Calculated properties

According to PBE0@PBE, RbBrF₆ (rubidium hexafluorobromate) [R3̄] (in the unit cell of CsBrF₆) has a calculated min. direct gap of 6.139 eV.
In the lab, PbTe (Fm-3m) shows a smallest direct gap of 0.32 eV (rocksalt, 300 K). At the DFT-HSE06 level, B1 lead telluride shows a calculated min. direct gap of 1.117 eV.
According to DFT-PBEsol, a 2D form of S3 Se1 Sn2 (in-plane strain: +2%, biaxial) has a calculated min. direct gap of 1.208 eV.
At the PBEsol+U level, Pb2SnTiO6 [P4mm] shows a calculated min. direct gap of 1.962 eV.
Experimentally, unstrained ZnS (zincblende, F-43m) has a band gap of 3.85 eV (19 K, measured value quoted from literature). At the DFT-PBEsol level, ZnS [P63mc] (+1.6% biaxial strain in the (0001) plane) shows a calculated min. direct gap of 1.917 eV.
At the HSE06@PBE level, Ca1 O2 Zn1 [C2/m] shows a calculated min. direct gap of 4.638 eV.
At the DFT-HSE06 level, Cd4 S1 Se1 Te2 [Pm] (-2.4% biaxial strain parallel to (001)) shows a calculated min. direct gap of 0.683 eV.
According to DFT-r2SCAN, Cd2 Se3 Te1 Zn2 [Cm] (-1.5% biaxial strain parallel to (001)) has a calculated min. direct gap of 0.781 eV.
When ScNbO4 (monoclinic wolframite-type, P2/c) is measured, the band gap is 4.8 eV (powder, UV-vis diffuse reflectance). At the DFT-HSE06 level, ScNbO4 [P-4m2] shows a calculated min. direct gap of 3.589 eV.
According to RPBE, Ge5 Si4 Sn1 [Imm2] (+4.5% [001]/[100] shear strain) (remark: doubtful: the gap is so narrow that the bands may be crossed or inverted) has a calculated min. direct gap of 0.407 eV.
At the GLLB-SC level, a sheet of MoS2 shows a calculated min. direct gap of 2.245 eV.
According to HSE06@PBE, a 2D form of Sb₂S₃ (antimony trisulfide) has a calculated min. direct gap of 1.465 eV.